Computed values

## MgZnGaAl2 in I4mm
r2SCAN results
resistivity times mean free path, ρλ (along c): 28.42 10⁻¹⁶ Ω m²

## Y2ZnSi in Amm2
PET-MAD-S 1.6 (machine-learned potential) results
shear modulus (Hill average): 41.28 GPa
Young's modulus (Hill average): 102.0 GPa
Poisson's ratio (Hill average): 0.235
longitudinal speed of sound in a polycrystal: 4.961 km/s
transverse speed of sound in a polycrystal: 2.919 km/s
elastic Debye temperature: 337.5 K

## AgHg2GaTe4 in I-42m
LDA results
volume: 30.7 Å³/atom

## Ru4NiPd3Si4 in I-42m
PBEsol results
remark: doubtful: the cell is unstable against strain in DFT
elastic constant C11: -999.9 GPa
elastic constant C12: 1454 GPa
elastic constant C13: 182.4 GPa
elastic constant C33: 387.8 GPa
elastic constant C44: 50.89 GPa

## YCuTe2O8 in P-1, on the lattice of YCuW2O8
PBEsol results
lowest optical phonon at the zone centre (negative if imaginary): -88.17 cm⁻¹

## La2YHf in Pmmm
AM05 results
density of states within about 0.2 eV of the Fermi level: 1.179 states/eV per atom
mean Fermi velocity: 3.402 10⁵ m/s

## Mg2YNbO6 in R3
r²SCAN+D3(BJ) results
remark: doubtful: it includes the strain energy of another functional's geometry
formation energy: -3.23 eV/atom

## BaCaF2 in R-3m, +1.6% uniaxial strain along [11-20], other dimensions held
r2SCAN results
calculated band gap: 0.00 eV

## Be4ZnCd3Se8 in P1
r2SCAN results
hole mass (harmonic mean over directions): 0.428 m_e
highest zone-centre vibration of the computed cell: 507.2 cm⁻¹
energy of mixing from BeZnSe2 and BeCdSe2 in the Pna21 structure: 6.037 meV/atom

## BaSrTa2O6 in P4/mmm
r2SCAN results
density of states within about 0.2 eV of the Fermi level: 0.244 states/eV per atom

## CsRb2BiF6 in R3, +0.5% biaxial strain in the (0001) plane
PBEsol results
remark: without LO-TO splitting
highest zone-center phonon frequency: 415 cm-1

## InAlBP3 in P3m1
LDA results
formation energy: -0.10 eV/atom

## Fe5Al2 in R-3m
SevenNet-0 (machine-learned potential) results
volume: 12.0 Å³/atom

## Cd2STe in Pmn2_1
HSE06 results
calculated smallest direct gap: 1.222 eV

## Li2MgHgSb2 in P-4m2
PBEsol results
elastic constant C33: 63.63 GPa
elastic constant C44: 25.17 GPa
Poisson's ratio (Hill average): 0.268
longitudinal speed of sound in a polycrystal: 3.581 km/s
transverse speed of sound in a polycrystal: 2.015 km/s
elastic Debye temperature: 230.8 K

## Ta8MnMo in P-1
r2SCAN results
lowest optical phonon at the zone centre (negative if imaginary): 107.8 cm⁻¹

## Y6P3TeS2 in C2/m
PBEsol results
density of states within about 0.4 eV of the Fermi level: 0.330 states/eV per atom
shear modulus (Hill average): 55.54 GPa
Young's modulus (Hill average): 137.6 GPa
highest zone-centre vibration of the computed cell: 350.9 cm⁻¹
energy of mixing from Y2PTe and Y2PS in the R-3m structure: 33.51 meV/atom
Poisson's ratio (Hill average): 0.239

## A15 V3Si, -2% uniaxial strain along [110]
LDA results
calculated band gap: 0.00 eV
measured: unstrained V3Si (Pm-3n): band gap = 0 eV (a metal, no gap)

## MgNi2Cu3 in P6/mmm
HSE06 results
remark: doubtful: the k-mesh, or the interpolation on it, may be too coarse
density of states within about 0.2 eV of the Fermi level: 0.292 states/eV per atom

## ZrCuPdAl in F-43m
HSE06 results
remark: doubtful: it includes the strain energy of another functional's geometry
formation energy: -0.71 eV/atom

## V2MoSi in P42/mmc
LDA+SOC results
remark: doubtful: it includes the strain energy of another functional's geometry
formation energy: -0.49 eV/atom

## ZrV2C in Cmcm
r²SCAN+SOC results
formation energy: -0.39 eV/atom

## CdNiC2O6 in R-3, +1% biaxial strain in the (0001) plane
TASK results
net magnetic moment: 0.20 μB/atom

## WMoPt2 in Pmm2
HSEsol results
density of states within about 0.2 eV of the Fermi level: 0.417 states/eV per atom
mean Fermi velocity: 5.358 10⁵ m/s

## Ti3Co2Cu3 in P-62m
PBEsol results
elastic constant C33: 227.0 GPa
elastic constant C44: 67.80 GPa
Poisson's ratio (Hill average): 0.314
longitudinal speed of sound in a polycrystal: 5.946 km/s
transverse speed of sound in a polycrystal: 3.096 km/s
elastic Debye temperature: 438.9 K

## Zr5Ir in Cmmm
HSE06 results
density of states within about 0.2 eV of the Fermi level: 0.965 states/eV per atom

## Mg4GeTe3S2 in Cm
MACE-MPA-0 (machine-learned potential) results
formation energy: -0.83 eV/atom

## A15 V3Pt
RPA@r²SCAN results
formation energy: -0.46 eV/atom

## Nb5Mo3 in P4/mmm, +2% biaxial strain in the (100) plane
PBEsol results
volume: 17.0 Å³/atom

## orthorhombic GdScO3, +3% uniaxial strain along [100], other dimensions held
PBEsol results
remark: without LO-TO splitting
highest zone-center phonon frequency: 622 cm-1
measured: unstrained GdScO3 (Pnma): highest zone-centre phonon = 669 cm⁻¹ (single crystal, polarized Raman scattering at room temperature)

## Ba4Sr2ZrO8 in I4/mmm
LDA results
mean electron effective mass: 0.58 m_e

## Cd4ZnSe2Te3 in R3m
LAK results
remark: doubtful: it includes the strain energy of another functional's geometry
formation energy: -0.64 eV/atom